DFT results

L21 Ni2HfAl by MS2 => net magnetization 0.00 μ_B/atom
calcite-type CoCO3 by r2SCAN+D4 (remark: in its own antiferromagnetic order) => net magnetization 0.00 μ_B/atom
kagome Fe3Sn2 (space group R-3m) by r2SCAN+D3 => net magnetization 1.43 μ_B/atom [lab value: net moment 1.18 μB/atom (roughly, at 5 K)]
full-Heusler Co2MnSi by optB88-vdW => net magnetization 1.25 μ_B/atom [lab value: saturation moment per atom 1.27 μB]
gamma′-Ni3Al by OFR2 => net magnetization 0.20 μ_B/atom [lab value: saturation moment per atom 0.0575 μB (L12)]
NaCl-type SmS, 4f electrons not frozen in the core by DFT-PBE => net magnetization 2.95 μ_B/atom
Th3P4-type Nd3Te4 by DFT (LDA) (remark: 4f moments left out) => net magnetization 0.00 μ_B/atom
hcp Sc (space group P63/mmc) by r2SCAN+D4 => net magnetization 0.68 μ_B/atom
Pb2(VO)3(SeO3)5 (space group Pnma) by LAK (remark: in its own antiferromagnetic order) => net magnetization 0.00 μ_B/atom
Ni2MnGa (space group Fm-3m) by r2SCAN+D3 => net magnetization 1.17 μ_B/atom [lab value: saturation moment per atom 1.05 μB]
Heusler Rh2MnGe by rVV10 (remark: in its own antiferromagnetic order) => net magnetization 0.00 μ_B/atom [lab value: saturation moment per atom 1.16 μB (L2_1 Heusler)]
Ba2GdInSe5 (space group Cmc21) by vdW-DF3-opt2 (remark: in its own antiferromagnetic order) => net magnetization 0.00 μ_B/atom
USi3 (space group Pm-3m) by revPBE+D3 => net magnetization 0.00 μ_B/atom
orthorhombic CrAs by PBE0 (remark: in its own antiferromagnetic order) => net magnetization 0.00 μ_B/atom [lab value: CrAs (zincblende, F-43m): saturation moment per atom 1.5 μB (film, 300 K, epitaxial on GaAs(001), field in plane, SQUID magnetometry)]
Li3NiCoMnO6 (space group C2) by DFT-r2SCAN (remark: in its own antiferromagnetic order) => net magnetization 0.00 μ_B/atom
CsCl-type ScIr by r2SCAN0 => net magnetization 0.00 μ_B/atom
alpha-MnSO4 by LAK (remark: in its own antiferromagnetic order) => net magnetization 0.00 μ_B/atom
Eu2ZnGe2OS6 (space group P-421m) by AM05 (remark: in its own antiferromagnetic order) => net magnetization 0.00 μ_B/atom
spinel ZnCr2S4 (space group Fd-3m) by optB88-vdW (remark: in its own antiferromagnetic order) => net magnetization 0.00 μ_B/atom [lab value: saturation moment per atom 0.8571 μB (single crystal, in a saturating field, 1.5 K, pulsed-field magnetisation)]
Li2EuGeS4 (space group I-42m) by rVV10 => net magnetization 0.87 μ_B/atom
hexagonal Mn3Ge (space group P63/mmc) by PBE+D3 (remark: in its own antiferromagnetic order) => net magnetization 0.00 μ_B/atom [lab value: Mn3Ge (D0_22, I4/mmm): saturation moment per atom 0.23 μB (298 K, composition Mn3.4Ge)]
La5Si3 (space group I4/mcm) by rev-vdW-DF2 => net magnetization 0.00 μ_B/atom
D03 Fe3Ga (space group Fm-3m) by revPBE => net magnetization 1.63 μ_B/atom
Gd(NO3)(OH)2 (space group P21) by rev-vdW-DF2 (remark: in its own antiferromagnetic order) => net magnetization 0.00 μ_B/atom
WAl4 (space group Cm) by BLYP => net magnetization 0.00 μ_B/atom
MnSiO3 clinopyroxene by r2SCAN0 (remark: in its own antiferromagnetic order) => net magnetization 0.00 μ_B/atom
BaGd2ZnO5 (space group Pnma) by DFT-r2SCAN (remark: in its own antiferromagnetic order) => net magnetization 0.00 μ_B/atom
NaYbP2S6 (space group P-1) by DFT-PBE => net magnetization 0.10 μ_B/atom
CaC2-type GdC2 by r2SCAN+D3 (remark: in its own antiferromagnetic order) => net magnetization 0.00 μ_B/atom
La4FeSb2S10 (space group Pbcm) by DFT-HSE06 (remark: in its own antiferromagnetic order) => net magnetization 0.00 μ_B/atom
chalcopyrite CuFeS2 by PBE0 (remark: in its own antiferromagnetic order) => net magnetization 0.00 μ_B/atom
La3Si2 (space group P4/mbm) by r2SCAN+D4 => net magnetization 0.14 μ_B/atom